Calculated properties

formula & symmetry & system & method & calculated minimum direct energy gap [eV] & measured \\
\hline
SnSi3 & Pmn21 & +3.6% shear strain between [010] and [100] & HSE06 & 0.780 & - \\
Ba2In2O5 & Ima2 & +1% uniaxial strain along [100] & HSE06@PBE & 2.238 & Ba2In2O5 (Ima2): optical gap 2.94 eV (at an unstated temperature, by diffuse reflectance spectroscopy, on a polycrystal) \\
rutile HfO$_{2}$ & - & - & HSE06 & 5.522 & HfO2 (phase not stated): smallest direct gap 5.9 eV \\
Ba$_{3}$Sn$_{2}$As$_{4}$ & P2$_{1}$/c, monoclinic & - & r2SCAN & 0.978 & - \\
CaSrTi$_{2}$O$_{6}$ & P4/mmm, tetragonal & - & PBE+U & 2.442 & - \\
MgSnO$_{2}$ & Pm, monoclinic & - & HSE06 & 2.918 & - \\
Ga2AlAs3 & Imm2 & on the lattice of Ga2AlP3 & HSE06@PBE & 2.379 & - \\
Ga3AlN4 & Pm & - & GW (G0W0@PBEsol) & 3.698 & Ga3AlN4 (alloy, P63mc): band gap 3.95 eV (film, 106 nm, 300 K, spectroscopic ellipsometry) \\